crystal; space group; case; theory; remark; result; observed
In2NSb; R3m, #160; constrained to the In2NAs lattice; BLYP; -; D(E) averaged from about 0.2 eV below to about 0.2 eV above E_F 0.270 states/eV per atom; -
ordered Cd0.5Zn0.5Te; P3m1, #156; -; LDA; -; electron effective mass 0.07 m_e; -
In2AlAs3; I-4m2; -; PBEsol; without LO-TO splitting; ω_max(Γ) 342 1/cm; -
B2AlN3; P3m1, #156; -; HSE06+D3(BJ); -; calculated minimum direct energy gap 5.581 eV; -
hafnium(III) nitride (HfN); P6_3/mmc, #194; -; PBE; -; D(E) averaged from about 0.2 eV below to about 0.2 eV above E_F 0.262 states/eV per atom; -
InScN2; P3m1; -; PBE; doubtful: it includes the strain energy of another functional's geometry; formation energy from the elements -0.76 eV/atom; -
ZrPtGe (zirconium platinum germanide); F-43m, #216; -; PBEsol; -; "elastic stiffness c44 78.94 GPa; ν_VRH 0.321; v_L (polycrystal) 4.878 km/s; polycrystalline shear wave velocity 2.506 km/s; elastic Debye temperature θ_D 312.2 K"; -
rock salt barium monotelluride; Fm-3m, #225; -; B3PW91; -; calculated bandgap energy 2.55 eV; -
B2 NiAl; Pm-3m; at 2.5 GPa; PBE; -; "D(E) averaged from about 0.2 eV below to about 0.2 eV above E_F 0.424 states/eV per atom; mean magnitude of the group velocity on the Fermi surface 7.217 10⁵ m/s"; -
RbO3Cl; R3m; -; SevenNet-l3i5 (machine-learned potential); doubtful: it relaxed to a cell whose proportions differ from the given one's by over 8%; volume 19.3 Å^3/atom; volume = 17.51 Å³/atom (diffraction)
L12 Pd3Ti; Pm-3m, #221; -; PET-OMAD-S (machine-learned potential); -; "modulus of rigidity (Hill average) 96.68 GPa; VRH-averaged elastic modulus E 247.7 GPa; elastic stiffness c11 285.6 GPa; elastic stiffness c12 140.2 GPa; elastic stiffness c44 117.0 GPa; ν_VRH 0.281"; -
BeTe; F-43m; -; PBE; -; volume 22.7 Å^3/atom; -
RuO2; P42/mnm; -; PBEsol; -; electron-phonon resistivity at 300 K 39.6 μΩ·cm; resistivity = 35.2 μΩ cm (295 K)
B2 PdIn; -; -; PBEsol; without LO-TO splitting; ω_max(Γ) 146 1/cm; -
Au-Pb compound Au3Pb; Pm-3m, #221; -; EAM (force field); -; "v_L (polycrystal) 2.831 km/s; polycrystalline shear wave velocity 1.042 km/s; elastic Debye temperature θ_D 129.7 K"; -
calcium metatantalate (CaTa2O6); P-31m, #162; -; HSE06@PBE; -; calculated minimum direct energy gap 6.076 eV; -
PbHg2; P6/mmm; on the lattice of NaHg2; WC; -; "D(E) averaged from about 0.2 eV below to about 0.2 eV above E_F 0.356 states/eV per atom; mean magnitude of the group velocity on the Fermi surface 10.55 10⁵ m/s"; -
MgGeAs2; R-3m; -; r²SCAN; -; "density 5.149 g/cc; avg. NN distance r_NN 2.677 angstrom; unit-cell parameter a 3.733 angstrom; unit-cell edge length c 19.79 angstrom; average distance from the As site to its 6 nearest neighbors 2.715 angstrom"; -
ZrO2; P42/nmc; +1% uniaxial strain along [110]; PBEsol; -; calculated minimum direct energy gap 4.015 eV; ZrO2 (tetragonal, P42/nmc): smallest direct gap = 5.87 eV (film, nanostructure, 5 nm layers in Al2O3 nanolaminate, Al2O3 absorption subtracted, optical transmission and reflection)
B2 CoGa; -; constrained to the CoAl lattice; PBEsol; -; bulk modulus B 219 GPa; -
rock salt lead monosulfide; -; under 1 GPa pressure; PBEsol; -; "unit-cell parameter a 5.867 angstrom; density 7.868 g/cc; avg. NN distance r_NN 2.934 angstrom; shortest bond length from S to its first coordination sphere 2.934 angstrom; longest S–X distance (X = first-shell neighbor) 2.934 angstrom; volumetric change -1.547 %"; "PbS (cubic, Fm-3m) at ambient pressure: density = 7.5 g/cm³; PbS (galena, Fm-3m): a = 5.926 Å (synthetic, undoped)"
rhodium monotelluride (RhTe); P6_3/mmc, #194; -; PET-OMat-S (machine-learned potential); -; volume 20.3 Å^3/atom; volume = 19.51 Å³/atom (diffraction)
sodium iodide (NaI); Fm-3m, #225; -; PBEsol; -; "ν_VRH 0.273; v_L (polycrystal) 2.781 km/s; polycrystalline shear wave velocity 1.553 km/s; elastic Debye temperature θ_D 160.6 K"; Poisson's ratio = 0.27 (cubic, polycrystal, 293 K), longitudinal speed of sound = 2.72 km/s (298 K), transverse speed of sound = 1.518 km/s (NaCl structure, polycrystal, derived from elastic constants and density, VRH average), Debye temperature = 167 K (NaCl structure, 298 K, from elastic constants)
B1 strontium monoxide; -; -; PBEsol; -; "modulus of rigidity (Hill average) 59.71 GPa; VRH-averaged elastic modulus E 147.9 GPa; elastic stiffness c11 184.7 GPa; elastic stiffness c12 48.96 GPa; elastic stiffness c44 54.82 GPa; ν_VRH 0.238"; shear modulus = 60.7 GPa (240 K, Hill average of single-crystal elastic constants), Young's modulus = 142.3 GPa (300 K, Hill average of single-crystal elastic constants), C11 = 160.1 GPa (rock salt, single crystal), C12 = 43.5 GPa (cubic, single crystal, 300 K), C44 = 56 GPa (single crystal, single-crystal ultrasonics), Poisson's ratio = 0.21